First-principles data

We ran Meep, on r2SCAN on tetragonal CuMoTi<sub>2</sub> (P4/mmm) and found that its wire-grid extinction ratio at 365 nm is 35.0 dB and its wire-grid transmittance at 365 nm is 65 %.

When tetragonal TaTmGe (P4/nmm) is calculated with r2SCAN, the shear modulus is 62 GPa and the Young's modulus is 160 GPa.

When the (10-10) facet of trigonal ordered Mg<sub>0.2</sub>Zn<sub>0.8</sub>Se (P3m1) is calculated with r2SCAN, the surface energy is 0.4 J/m2.

When greenockite (cadmium sulphide) (temperature: 300) is calculated with Boltzmann equation in r2SCAN+rVV10, the mean lattice thermal conductivity at 300 K by the Boltzmann equation in r2SCAN is 10.34 W/(m K), the lattice thermal conductivity in its worst direction at 300 K by the Boltzmann equation in r2SCAN is 10.12 W/(m K), the ratio of the best direction's lattice thermal conductivity to the worst's at 300 K by the Boltzmann equation in r2SCAN is 1.06, the mean width of the phonons, as a share of their frequency, at 300 K by the Boltzmann equation in r2SCAN is 0.90 % and the share of the lattice thermal conductivity that is tunnelling between modes at 300 K by the Boltzmann equation in r2SCAN is 0.44 %. In the lab, it shows a thermal conductivity of 20 W/(m K) (283 K, handbook value).

When orthorhombic BaBS<sub>3</sub> (Pnnm) is calculated with perturbation theory for the dielectric response (r2SCAN), the electronic permittivity behind the polarons is 3.96.

We ran r2SCAN+rVV10 on rh-indium(III) oxide and found that its electrons' distance to the next band at their edge is 4.35 eV, its holes' least distance to the next band, among the states near their edge is 0.00 eV, its hole mass in the lightest direction is 2.65 mₑ, its hole mass in the heaviest direction is 3.97 mₑ, its distance from the holes' edge to the other spin's is 0.00 eV and its holes' distance to the next band at their edge is 0.14 eV.

When hexagonal Rh<sub>3</sub>Ta<sub>2</sub>Ge (P6<sub>3</sub>/mmc) is calculated with r2SCAN (remark: the magnetic order is undecided), the largest atomic moment is 0.27 μB, the magnetisation is 0.00 T, the size of the spin polarisation at Fermi level is 0.00 % and the lead of parallel spins over the best other order is -1 meV per magnetic atom.

When monoclinic GaSr<sub>2</sub>GeN (P2<sub>1</sub>/m) is calculated with r2SCAN+rVV10, the net moment is 0.0 μB/atom.

We ran r2SCAN on the (331) surface of VCoSb (F-43m) and found that its surface energy is 1.4 J/m2.

When Zn2Ge2AsP3 (C2) is calculated with ensemble Monte Carlo (on r2SCAN's valleys corrected by HSE06), the fall of the electrons' velocity between the field of its maximum and twice that field is 6 %, the maximum drift velocity of electrons is 0.718 10⁷ cm/s, the field at which electrons reach 90% of their maximum velocity is 39 kV/cm, the electron mobility along the field by Monte Carlo is 600 cm²/(V s), the mean energy of electrons at 100 kV/cm is 0.174 eV and the mean velocity of electrons over their first 50 nm at 100 kV/cm is 0.84 10⁷ cm/s.

When tetragonal Co<sub>2</sub>KP<sub>2</sub> (I4/mmm) is calculated with r2SCAN with the coupling to phonons, the Sommerfeld coefficient γ in r2SCAN, with any correction for spin-orbit coupling is 4.53 mJ/(mol K²).

When rhombohedral lithium niobate (R3c) is calculated with r2SCAN, the lattice thermal conductivity along a at 300 K by the Boltzmann equation in r2SCAN is 4.12 W/(m K), the lattice thermal conductivity along b at 300 K by the Boltzmann equation in r2SCAN is 4.12 W/(m K), the lattice thermal conductivity along c at 300 K by the Boltzmann equation in r2SCAN is 5.52 W/(m K), the free path beyond which half of the heat is carried at 300 K by the Boltzmann equation in r2SCAN is 13.6 nm, the mean lattice thermal conductivity with one isotope of each element at 300 K by the Boltzmann equation in r2SCAN is 4.60 W/(m K) and the share of the heat-carrying phonons' scattering that is by four-phonon collisions at 300 K by the Boltzmann equation in r2SCAN is 7.9 %. In experiments on it, the thermal conductivity is 4.5 W/(m K) (single crystal, in the basal plane, 300 K) and the thermal conductivity is 4.4 W/(m K) (single crystal, along c, 300 K).

We ran HSE06 on Y5GaTe5 (C2/m) and found that its volume is 31 Å³/atom.

We ran r2SCAN, Reuss's bound at 300 K on hexagonal AlHf<sub>3</sub>B<sub>8</sub> (P6/mmm) and found that its Reuss bulk modulus at 300 K by r2SCAN is 222.9 GPa.

We ran r2SCAN on orthorhombic ordered Ba<sub>0.5</sub>Ca<sub>0.5</sub>ZrO<sub>3</sub> (Imm2) and found that its calculated band gap is 4.3 eV.

We ran Boltzmann equation in r2SCAN+U on tavorite iron fluorosulfate (C2/c) (remark: without scattering by spins) and found that its ratio of the lattice thermal conductivity in r2SCAN+U at 300 K in the best direction to that in the worst is 2.69, its lattice thermal conductivity in r2SCAN+U at 300 K in the worst direction is 1.98 W/(m K) and its mean lattice thermal conductivity at 300 K by the Boltzmann equation in r2SCAN+U is 3.87 W/(m K).

When tetragonal RhMn<sub>2</sub> (I4/mmm) (double counting: fixed, bands: r2scan, kelvin: 600, wavelength: 5000) is calculated with r2SCAN+DMFT at 600 K with a fixed double counting, paramagnetic, from the conductivity under 0.5 eV, the plasma energy of the conductivity under 0.5 eV by DMFT is 4.07 eV.

When AgZn2InSe4 (I-42m) is calculated with r2SCAN, the bulk modulus is 58 GPa.

When trigonal TiTeS (P3m1) is calculated with r2SCAN+D4, for the best-conducting or the mean polarisation (remark: above a zero of ε1 at 0.29 eV that is too damped to count), the energy of the lowest plasmon for the best-conducting or the mean polarisation is 5.86 eV.

When cubic cobalt sulfarsenide (P2<sub>1</sub>3) is calculated with r2SCAN, the electronic permittivity by r2SCAN is 18.81.

We ran r2SCAN+rVV10, from the elastic constants on orthorhombic SnAg<sub>2</sub>Se<sub>2</sub>S (Cmc2<sub>1</sub>) and found that its longitudinal sound speed of a polycrystal is 3.34 km/s, its shear sound speed of a polycrystal is 1.41 km/s and its Debye temperature from the elastic constants is 158 K.

When tetragonal SnMgCs<sub>2</sub>Te<sub>4</sub> (I-42m) is calculated with r2SCAN, the energy of formation is -0.9 eV/atom.

We ran r2SCAN on orthorhombic Ni<sub>5</sub>CaSi<sub>2</sub> (Immm) and found that its phonon-limited resistivity at 300 K along the best direction in r2SCAN, with any correction for spin-orbit coupling is 10.57 μΩ cm.

We ran r2SCAN+rVV10 on La2Sc2O (P4/mmm) and found that its shear modulus is 47 GPa and its Young's modulus is 113 GPa.

When cubic HgIrLa<sub>4</sub> (F-43m) is calculated with r2SCAN, the bulk modulus is 54 GPa.

When rhombohedral gallium(II) sulfide (R-3m) is calculated with a photodiode's simulation (drift-diffusion, with HSE06's gap and AMSET on r2SCAN's bands) (remark: for evenly absorbed light, since the calculation absorbs none), the photodiode bandwidth is 23.53 GHz and the saturation current density is 5650.8 A/cm².

When the (112) facet of orthorhombic Ga<sub>4</sub>Ho<sub>3</sub> (Immm) is calculated with r2SCAN+rVV10, the work function is 4.0 eV.

When rhombohedral HgCaO<sub>2</sub> (R-3m) is calculated with r2SCANh, the calculated least direct gap is 4.09 eV, the calculated band gap with spin-orbit coupling is 3.59 eV, the density is 6.59 g/cm³ and the energy above competing phases is -111 meV/atom.

When fresnoite-type V<sub>3</sub>Rb<sub>2</sub>O<sub>8</sub> is calculated with HSE06, on the structure from r2SCAN+U, the electronic permittivity is 3.10.

When the (105) facet of orthorhombic Hf<sub>3</sub>CN<sub>2</sub> (Immm) is calculated with r2SCAN, the surface energy is 2.0 J/m2.

We ran r2SCAN on the (011) facet of orthorhombic CrVNb (Imma) and found that its surface energy is 3.0 J/m2.

When the (111) facet of cubic AlV<sub>6</sub>Ge (Pm-3) is calculated with r2SCAN, the surface energy is 2.3 J/m2.